When SnTiZn2O6 (space group #146) is calculated with r²SCAN+rVV10, the V/N is 10.8 Å3/atom.
When Ta2Mn (space group P21/m) is calculated with MS-B86bl, the V/N is 15.4 Å3/atom.
When Ta9Sn2Pb (space group C2/m) (-2.4% biaxial strain in the (100) plane) is calculated with HSE03+SOC, the V/N is 18.4 Å3/atom.
When Ti3Co2Ni3 (space group P-62m) is calculated with DFT-PBEsol, the V/N is 12.4 Å3/atom.
When Al2Cu2SeS3 (space group #5) (uniaxially strained by +2% along [010]) is calculated with r²SCAN+D3(BJ), the V/N is 18.9 Å3/atom.
When CuIrLa (space group #74) is calculated with MACE-MPA-0 (machine-learned potential), the V/N is 18.7 Å3/atom.
We ran DFT-HSE06 on Al3In4P6As (space group #160) and found that its V/N is 23.8 Å3/atom.
When GaInMg2Ba (space group #42) is calculated with r²SCAN+SOC, the V/N is 27.8 Å3/atom.
When MgBeGe2P4 (space group I-4) is calculated with PET-OMAD-S (machine-learned potential), the V/N is 19.5 Å3/atom.
When Cu2Au2Ag (space group C2/c) is calculated with BEEF-vdW, the V/N is 16.2 Å3/atom.
When ZrNbBi (space group I4/mmm) is calculated with PET-OMat-S (machine-learned potential), the V/N is 22.9 Å3/atom.
When AgInSb (space group Ima2) is calculated with PET-OMAD-S (machine-learned potential), the V/N is 22.5 Å3/atom.
Measurements on unstrained NbLi3O4 (C2/m) find a volume of 9.39 Å³/atom (20 K, diffraction). When NbLi3O4 (space group #139) ((110) plane strained biaxially by +0.75%) is calculated with PET-OMat-S+D3(BJ) (machine-learned potential), the V/N is 9.0 Å3/atom.
Experiment gives unstrained IrTaSi (Pnma) a volume of 14.64 Å³/atom (diffraction). When IrTaSi (space group #216) ((001) plane strained biaxially by -2.25%) is calculated with DFT-r2SCAN, the V/N is 17.0 Å3/atom.
When LiKS (space group #187) is calculated with DFT-r2SCAN, the V/N is 22.9 Å3/atom.
We ran DFT-r2SCAN on In2NiCo (space group #123) and found that its V/N is 15.2 Å3/atom.